In₃PAs₂ [#20] by SevenNet-0 (machine-learned potential) (remark: without LO-TO splitting) => maximum zone-center phonon frequency (no LO-TO splitting) 293 1/cm
Li₂Au₅ [#12] by PET-OMAD-S (machine-learned potential) (remark: without LO-TO splitting) => maximum zone-center phonon frequency (no LO-TO splitting) 388 1/cm
InGaAlAs₃ [#156] by PET-OMat-S (machine-learned potential) (remark: without LO-TO splitting) => maximum zone-center phonon frequency (no LO-TO splitting) 345 1/cm
HfMo₂Si₆ [#21] by PET-OMAD-S (machine-learned potential) (remark: without LO-TO splitting) => maximum zone-center phonon frequency (no LO-TO splitting) 407 1/cm
Ge₅SSe₂Te₂ [#160] by SevenNet-0 (machine-learned potential) (remark: without LO-TO splitting) => maximum zone-center phonon frequency (no LO-TO splitting) 213 1/cm
Hf2Ta3C5 [Immm] by PET-OMat-S (machine-learned potential) (remark: without LO-TO splitting) => maximum zone-center phonon frequency (no LO-TO splitting) 629 1/cm
FeCo₂Pt₃ [#123] by EAM (force field) (remark: without LO-TO splitting) => maximum zone-center phonon frequency (no LO-TO splitting) 242 1/cm
MgCdZn₂O₄ [#38] by GGA-PBEsol (remark: without LO-TO splitting) => maximum zone-center phonon frequency (no LO-TO splitting) 576 1/cm
Mg3Zn2O5 [C2/m] by GGA-PBEsol (remark: without LO-TO splitting) => maximum zone-center phonon frequency (no LO-TO splitting) 557 1/cm
CeNi₂SiGe [#107] by SevenNet-l3i5 (machine-learned potential) (remark: without LO-TO splitting) => maximum zone-center phonon frequency (no LO-TO splitting) 327 1/cm
Sn₂GeSeTe₂ [#11] by SevenNet-0 (machine-learned potential) (remark: without LO-TO splitting) => maximum zone-center phonon frequency (no LO-TO splitting) 166 1/cm
CdZn4Te5 [R3m] by PET-OMAD-S (machine-learned potential) (remark: without LO-TO splitting) => maximum zone-center phonon frequency (no LO-TO splitting) 198 1/cm
Mn₂IrCoGe₂ [#187] by GGA-PBEsol (remark: without LO-TO splitting) => maximum zone-center phonon frequency (no LO-TO splitting) 284 1/cm
Hg2ZnSTe2 [Imm2] by Stillinger-Weber (force field) (remark: without LO-TO splitting) => maximum zone-center phonon frequency (no LO-TO splitting) 406 1/cm
RhCoAl2 [P4/mmm] by PET-OMat-S (machine-learned potential) (remark: without LO-TO splitting) => maximum zone-center phonon frequency (no LO-TO splitting) 403 1/cm
CoCu2 [I4/mmm] by SevenNet-l3i5 (machine-learned potential) (remark: without LO-TO splitting) => maximum zone-center phonon frequency (no LO-TO splitting) 308 1/cm
ordered Sc₀.₈Al₀.₂N [#12] by PET-OMAD-S (machine-learned potential) (remark: without LO-TO splitting) => maximum zone-center phonon frequency (no LO-TO splitting) 663 1/cm
Zn₃SeTe₂ [#156] by Stillinger-Weber (force field) (remark: without LO-TO splitting) => maximum zone-center phonon frequency (no LO-TO splitting) 310 1/cm
Ni₂AuAlSb₂ [#160] by MACE-MPA-0 (machine-learned potential) (remark: without LO-TO splitting) => maximum zone-center phonon frequency (no LO-TO splitting) 232 1/cm
magnesium titanium trioxide (MgTiO₃) [#12] by rigid-ion Morse (force field) (remark: without LO-TO splitting) => maximum zone-center phonon frequency (no LO-TO splitting) 815 1/cm; vs experiment: MgTiO3 (R-3): highest zone-centre phonon = 714 cm⁻¹ (powder, 293 K, Raman spectroscopy)
RuNiGe₂ [#26] by MACE-MPA-0 (machine-learned potential) (remark: without LO-TO splitting) => maximum zone-center phonon frequency (no LO-TO splitting) 246 1/cm
MgSn₃O₄ [#107] by PBEsol+D3 (remark: without LO-TO splitting) => maximum zone-center phonon frequency (no LO-TO splitting) 558 1/cm
Ga2Al2P3Cl3 [C2] by PET-OMat-S (machine-learned potential) (remark: without LO-TO splitting) => maximum zone-center phonon frequency (no LO-TO splitting) 422 1/cm
RuCo [#10] by MACE-MPA-0 (machine-learned potential) (remark: without LO-TO splitting) => maximum zone-center phonon frequency (no LO-TO splitting) 207 1/cm